With PET-OMAD-S (machine-learned potential), we obtain for Ta<sub>9</sub>Cu (space group Cmmm) (at 1.5 GPa) a volume of 17.0 A^3/atom.
With DFT (r2SCAN), we obtain for HfTiFe<sub>4</sub> (space group P-3m1) (remark: doubtful) a volume of 13.9 A^3/atom.
With hybrid DFT (HSE06), we obtain for Hf<sub>3</sub>Pt (space group Cmcm) a volume of 20.9 A^3/atom.
With DFT (r2SCAN), we obtain for MoFeGaC (space group P-3m1) a volume of 11.9 A^3/atom.
With DFT-PBEsol, we obtain for FeSi (space group P2<sub>1</sub>/c) (uniaxial strain ε = +0.8% along [100]) a volume of 10.8 A^3/atom.
With vdW-DF-cx, we obtain for Sn<sub>2</sub>CdO<sub>2</sub>I<sub>2</sub> (space group C2/m) a volume of 24.1 A^3/atom.
Calculations on V<sub>2</sub>Re<sub>7</sub> (space group P-3m1) (biaxial ε<sub>∥</sub> = -0.8%, (0001) plane) with PET-OMAD-S (machine-learned potential) yield a volume of 14.1 A^3/atom.
Calculations on Kr (space group Im-3m) with MACE-MPA-0+D3(BJ) (machine-learned potential) yield a volume of 46.5 A^3/atom.
With MACE-MPA-0 (machine-learned potential), we obtain for Cu<sub>4</sub>FeAl<sub>5</sub> (space group P4/mmm) a volume of 12.8 A^3/atom.
Calculations on MgHgZn<sub>2</sub>Te<sub>4</sub> (space group Amm2) (biaxial ε<sub>∥</sub> = -1%, (010) plane) with hybrid DFT (HSE06) yield a volume of 31.3 A^3/atom.
With DFT (r2SCAN), we obtain for rock-salt HgSe (space group Fm-3m) (at 4.5 GPa) a volume of 22.4 A^3/atom. Experiment gives HgSe (F-43m) at ambient pressure a volume of 28.07 Å³/atom (diffraction).
Calculations on LiCaCl3 (space group Cmc21) with r2SCAN+D3(BJ) yield a volume of 21.9 A^3/atom.
With DFT-PBEsol, we obtain for Ti<sub>2</sub>CoNiSi<sub>2</sub> (space group R3m) (biaxial ε<sub>∥</sub> = +2%, (0001) plane) a volume of 14.5 A^3/atom.
Calculations on RbBr<sub>3</sub> (space group R-3m) with DFT-PBEsol yield a volume of 51.0 A^3/atom.
Calculations on LaCuZnGe2 (space group I-4m2) with PET-OMat-S (machine-learned potential) yield a volume of 19.1 A^3/atom.
Calculations on wadsleyite (Mg<sub>2</sub>SiO<sub>4</sub>) (space group Imma) (biaxial ε<sub>∥</sub> = +2.4%, (001) plane) with rigid-ion Morse (force field) yield a volume of 10.1 A^3/atom. In the lab, unstrained Mg2SiO4 (Imma) shows a volume of 9.61 Å³/atom (diffraction).
Calculations on TiWIrCu (space group Pm) with SevenNet-0 (machine-learned potential) (remark: doubtful: it relaxed to a cell whose proportions differ from the given one's by over 8%) yield a volume of 14.3 A^3/atom.
Calculations on U<sub>2</sub>IrC<sub>2</sub> (space group I4/mmm) with DFT (LDA) yield a volume of 14.3 A^3/atom. Measurements on it find a volume of 15.12 Å³/atom (diffraction).
Calculations on LuNi4Cu3O12 (space group Im-3) with DFT-PBEsol yield a volume of 9.0 A^3/atom.
With DFT (r2SCAN), we obtain for Sc3AlN4 (space group P2/m) (+0.75% biaxial strain in the (100) plane) a volume of 10.9 A^3/atom.
Calculations on La<sub>2</sub>Ni<sub>2</sub>SnSiAs<sub>2</sub> (space group P4mm) with DFT-PBEsol yield a volume of 20.8 A^3/atom.
Calculations on Y<sub>6</sub>ScInN<sub>8</sub> (space group C2/m) with DFT (r2SCAN) yield a volume of 14.0 A^3/atom.
Calculations on Ta<sub>7</sub>Mo (space group P4/mmm) (biaxial ε<sub>∥</sub> = -1%, (001) plane) with DFT (r2SCAN) yield a volume of 17.6 A^3/atom.
With vdW-DF3-opt2, we obtain for CaCu<sub>2</sub>O<sub>2</sub> (space group I4<sub>1</sub>/amd) a volume of 13.0 A^3/atom.